Computed values

Q: What does AM05 give for KV₄O₁₀ (space group Cmcm, orthorhombic)?
A: The V spin moment is 0.00 μB.

Task: estimate the B3LYP result for Li₂In₂SiSe₆ (space group Cc, monoclinic).
Answer: volume per atom 28 A^3/atom
In the lab, Li2In2SiSe6 (Cc) shows a volume of 25.07 Å³/atom (296 K, diffraction).

Task: estimate the GGA-PBEsol result for lead monoxide (PbO) (space group P4/nmm, tetragonal).
Answer: εs 16
In experiments on PbO (P4/nmm), the static permittivity is 25.9 (tetragonal, 298 K).

Task: estimate the r2SCAN0 result for K2Zn(CN)4 (space group Fd-3m).
Answer: theoretical smallest valence-to-conduction band separation at the same k-point 9.01 eV

Q: What does HSE06+D3 give for dodecacalcium hepta-aluminate (Ca₁₂Al₁₄O₃₃) (space group I-4, tetragonal)?
A: The theoretical bandgap is 3.3 eV.
As measured, Ca12Al14O33 (I-43d) has a band gap of 7.0 eV (stoichiometric insulating C12A7, approximate).

Task: estimate the optB86b-vdW result for dimorphite (tetraarsenic trisulfide) (space group Pnma, orthorhombic).
Answer: stiffness matrix element C33 15.6 GPa, stiffness matrix element C44 8.5 GPa and stiffness matrix element C66 7.5 GPa

Q: What does r²SCAN give for face-centered cubic gold?
A: The bulk modulus B is 153 GPa.
In experiments on it, the bulk modulus is 180 GPa (fcc).

Q: What does rev-vdW-DF2 give for indium monoiodide (InI) (space group Cmcm, orthorhombic)?
A: The theoretical smallest valence-to-conduction band separation at the same k-point is 1.24 eV.

Q: What does B3LYP give for spinel magnesium chromite?
A: The cell parameter a is 8.386 Å.
When MgCr2O4 (Fd-3m) is measured, a = 8.334 Å (spinel).

Q: What does optB88-vdW give for LaAu₂Ge₂ (space group I4/mmm, tetragonal)?
A: The sound velocity, longitudinal is 3.35 km s⁻¹, the S-wave velocity VS is 1.56 km s⁻¹ and the Debye temperature TD is 188 K.

Task: estimate the rev-vdW-DF2 result for gadolinium hexaboride (GdB₆) (space group Pm-3m, cubic).
Answer: cell parameter a 4.104 Å
Experimentally, it has a = 4.108 Å (cubic, CsCl type).

Task: estimate the r2SCAN with independent particles and HSE06's gap, where absorption reaches 1 per μm result for calcite-type gallium orthoborate (at the r²SCAN equilibrium geometry).
Answer: theoretical optical bandgap (Eg^opt) 6.28 eV

Task: estimate the CAM-B3LYP result for TbScO3 (space group Pnma) (on the r2SCAN structure) (remark: 4f levels left out).
Answer: theoretical bandgap 9.6 eV
In experiments on TbScO3 (Pnma), the optical gap is 5.61 eV (extrapolated as a direct edge, at an unstated temperature, by spectroscopic ellipsometry, on a film).

Task: estimate the revPBE+D3 result for schafarzikite (FeSb₂O₄) (remark: D3 may have made this false).
Answer: formation energy per atom -1.2 eV/atom

Q: What does optB88-vdW give for chalcopyrite cadmium silicon diarsenide?
A: The cell parameter a is 5.959 Å and the unit-cell edge length c is 11.055 Å.
When CdSiAs2 (I-42d) is measured, a = 5.884, c = 10.882 Å (chalcopyrite, 298 K).

Q: What does r2SCAN0 give for matlockite-type bismuthyl iodide?
A: The ω_max(Γ) with LO-TO splitting is 526 cm⁻¹.

Task: estimate the r2SCAN0 result for Gd(NO₃)(OH)₂ (space group P2₁, monoclinic).
Answer: Gd spin moment 6.92 μB

Q: What does GGA-PBEsol give for c-boron monoarsenide?
A: The cell parameter a is 4.767 Å.
When it is measured, a = 4.777 Å.

Task: estimate the BLYP result for rock-salt potassium iodide.
Answer: bulk modulus B 9 GPa
Experimentally, KI (Fm-3m) has a bulk modulus of 11.7 GPa (rocksalt, 293 K).

Task: estimate the HSEsol result for zircon-type thulium orthophosphate.
Answer: bulk modulus B 169 GPa
Measurements on it find a bulk modulus of 144 GPa (zircon, 300 K, high-pressure XRD).

Q: What does PBE0 give for zinc-blende cuprous bromide?
A: The polycrystalline shear modulus G is 11.7 GPa, the orientation-averaged Young's modulus is 32.0 GPa, the aggregate Poisson's ratio is 0.373, the stiffness matrix element C11 is 50.7 GPa, the stiffness matrix element C12 is 37.5 GPa and the stiffness matrix element C13 is 37.5 GPa.
Experimentally, it has a C11 of 43.5 GPa and a C12 of 34.9 GPa.

Task: estimate the HSEsol result for NbIr (space group P4/mmm).
Answer: stiffness matrix element C33 540 GPa, stiffness matrix element C44 146 GPa and stiffness matrix element C66 51.3 GPa

Task: estimate the HSEsol result for A15 Mo₃Ga.
Answer: formation energy per atom -0.2 eV/atom
Experiment gives it a formation enthalpy of -66.4 kJ/mol (powder, high-temperature direct synthesis calorimetry).

Task: estimate the G₀W₀@HSE06 result for Cs₃Bi₂I₆Cl₃ (space group P-3m1, trigonal) (structure from r2SCAN with the rVV10 vdW correction).
Answer: theoretical smallest valence-to-conduction band separation at the same k-point 3.63 eV
In experiments on Cs3Bi2I6Cl3 (P-3m1), the optical gap is 2.07 eV.

Task: estimate the PBE0 result for ferrous orthosilicate olivine.
Answer: bulk modulus B 137 GPa
When it is measured, the bulk modulus is 137.9 GPa (ultrasonic resonance).

Task: estimate the r2SCAN+rVV10 result for pyrite-type osmium diselenide.
Answer: volume per atom 18 A^3/atom
In the lab, it shows a volume of 17.52 Å³/atom (diffraction).

Task: estimate the rev-vdW-DF2 result for NbRh₃ (space group Pm-3m, cubic).
Answer: polycrystalline shear modulus G 155 GPa, orientation-averaged Young's modulus 390 GPa, aggregate Poisson's ratio 0.256, stiffness matrix element C11 420 GPa, stiffness matrix element C12 189 GPa and stiffness matrix element C13 189 GPa

Q: What does MS2 give for pyrite-type platinum diantimonide (space group Pa-3, cubic)?
A: The stiffness matrix element C33 is 245 GPa, the stiffness matrix element C44 is 54.1 GPa and the stiffness matrix element C66 is 54.1 GPa.
As measured, it has a C44 of 59 GPa (pyrite, single crystal, 298 K, ultrasonic pulse-echo).

Q: What does revPBE+D3 give for antifluorite Mg2Sn (space group Fm-3m)?
A: The polycrystalline shear modulus G is 32.4 GPa, the orientation-averaged Young's modulus is 79.1 GPa, the aggregate Poisson's ratio is 0.219, the stiffness matrix element C11 is 82.9 GPa, the stiffness matrix element C12 is 29.0 GPa and the stiffness matrix element C13 is 29.0 GPa.
Measurements on it find a shear modulus of 34.2 GPa (Voigt average from measured stiffnesses), a C11 of 82.4 GPa (sound velocities) and a C12 of 20.8 GPa.

Q: What does AM05 give for Mo₅Ge₃ (space group P6₃/mcm, hexagonal)?
A: The cell parameter a is 7.366 Å and the unit-cell edge length c is 5.075 Å.

Task: estimate the revTPSS result for B1 potassium fluoride.
Answer: stiffness matrix element C33 58.9 GPa, stiffness matrix element C44 13.5 GPa and stiffness matrix element C66 13.5 GPa
Experimentally, it has a C44 of 12.32 GPa (single crystal, 300 K).

Q: What does r2SCAN0 give for Ba₂TbNbO₆ (space group I4/m, tetragonal) (remark: 4f levels left out)?
A: The theoretical bandgap is 5.8 eV.